Calculated properties

At the Stillinger-Weber (force field) level, Zn$_2$STe [P$\bar{4}$m2] ((001) in-plane biaxial strain of +1.5%) shows an energy relative to the unstrained structure of 4.140 meV atom⁻¹ and an avg. in-plane stress (+ = tension) of 1.766 GPa.

At the PBE level, HfSiC$_2$ [P$\bar{4}$m2] shows a V/N of 13 Å³ per atom.

At the PBE+D3(BJ) level, gallium aluminum phosphide (Ga$_2$AlP$_3$) [I$\bar{4}$m2] shows a calculated direct gap E$_g$,dir of 1.808 eV.

At the PET-OMAD-S (machine-learned potential) level, rutile SnO$_2$ ((001) in-plane biaxial strain of -1.5%) shows an energy relative to the unstrained structure of 4.936 meV atom⁻¹ and an avg. in-plane stress (+ = tension) of -4.434 GPa.

Experimentally, unstrained SrGaSiH (P3m1) has a volume of 19.00 Å³/atom (diffraction). According to PET-OMat-S (machine-learned potential), SrGaSiH [P3m1] ((0001) in-plane biaxial strain of +2.4%) has a V/N of 20 Å³ per atom.

At the PBEsol level, Hf3Be [P63/mmc] shows an elastic constant C$_{33}$ of 149.2 GPa, an elastic constant C$_{44}$ of 54.41 GPa, an ω$_{max}$(Γ) of the simulation cell of 349.5 cm-1, a ΔH$_{mix}$ from the P63/mmc end members Be and Hf of 109.3 meV atom⁻¹, a VRH Poisson's ratio of 0.326 and a longitudinal wave speed c$_L$ in a polycrystal of 3.675 km s⁻¹.

At the PBEsol level, NaSrP [P-62m] shows a formation energy of -0.8 eV/atom.

At the PET-OMAD-S+D3(BJ) (machine-learned potential) level, yttrium scandium aluminum nitride (YSc$_2$AlN$_4$) [Cmmm] shows a softest optical mode frequency at q = 0 (negative if unstable) of 133.7 cm-1.